{"compound": "orthorhombic SrGa2O4", "space_group": "Pnma", "system": "on the lattice of SrAl2O4", "method": "RS-DDH", "calculated smallest direct gap [eV]": 6.400}
{"compound": "trigonal SrPbSO6", "space_group": "P312", "method": "HSE06", "calculated smallest direct gap [eV]": 3.290}
{"compound": "trigonal NaHf2N3", "space_group": "P-3m1", "system": "-0.5% biaxial strain in the (0001) plane", "method": "TASK", "calculated smallest direct gap [eV]": 3.613}
{"compound": "monoclinic ZrO2", "space_group": "P21/c", "method": "LDA", "calculated smallest direct gap [eV]": 3.659, "measured": "smallest direct gap 5.3 eV (monoclinic, electron energy loss spectroscopy)"}
{"compound": "hexagonal Zn3STe2", "space_group": "P63mc", "method": "r²SCAN+SOC", "calculated smallest direct gap [eV]": 0.566}
{"compound": "monoclinic ZnSiPSb", "space_group": "Cc", "system": "+1.5% biaxial strain in the (001) plane, other dimensions held", "method": "r²SCAN+D3(BJ)-ATM", "calculated smallest direct gap [eV]": 1.079}
{"compound": "monoclinic Mg2Cd3ZnO6", "space_group": "C2", "method": "vdW-DF2", "calculated smallest direct gap [eV]": 0.888}
{"compound": "monoclinic K2Li2ThS4", "space_group": "C2/m", "method": "DD-r²SCANH", "calculated smallest direct gap [eV]": 4.466}